Simulation summary

crystal, space group, system, method, remark, calculated energy gap [eV], observed
magnesium manganese oxide Mg3MnO4, "Pmmm, No. 47", -, HISS, -, 5.18, -
PbHfO3, I4/m, at 5 GPa, HSE06, -, 3.07, "PbHfO3 (perovskite, Pbam) at ambient pressure: band gap = 3.4 eV (optical measurement)"
SnH2Br2, "C2/c, No. 15", -, GW (G₀W₀@HSE06), -, 6.04, -
Cr-Ir compound Cr5Ir, "P4/mmm, No. 123", -, HLE17, -, 0.00, -
sodium gallium iodide Na3GaI4, "I4/mmm, No. 139", -, r2SCAN, -, 2.35, -
ScZn2SbO6, "R3, No. 146", -, HSE06, -, 4.39, -
barium scandium titanium oxide BaScTi2O6, "P4/mmm, No. 123", using the BaLaTi2O6 cell parameters, PBEsol, -, 0.00, -
monoclinic sodium antimony disulfide, -, C2/c starting geometry, HSE06@PBE, -, 1.42, "band gap = 1.73 eV (monoclinic, powder, 300 K, UV-Vis diffuse reflectance)"
Ti2Cl3Br3, "Amm2, No. 38", -, rev-vdW-DF2, doubtful: the gap is so narrow that the bands may be crossed or inverted, 0.06, -
cesium silver sulfide CsAgS3, "C2/c, No. 15", under biaxial strain of -1% in the (001) plane, MS0, -, 2.00, -
La2Pt3ZnSn4, P-4m2, +3% biaxial strain in the (001) plane, r2SCAN, -, 0.00, -
silver gallium sulfide, "P3m1, No. 156", +3% strain applied along the [11-20] axis, QSGW, -, 1.99, "unstrained AgGaS2 (I-42d): band gap = 2.64 eV (300 K, direct, absorption)"
lithium iron oxide LiFeO3, "R-3, No. 148", -, HSE06, -, 2.62, -
Ta3CrAl2C2, P3m1, "+3% biaxial strain in the (0001) plane, other dimensions held", HISS, -, 0.00, -
Ag-Cu-Co-Sn compound AgCu4CoSn2, "Pmm2, No. 25", under biaxial strain of +2% in the (010) plane, PBEsol, -, 0.00, -
FeCoPd4Ni10, C2/m, -, HSE03, -, 0.00, -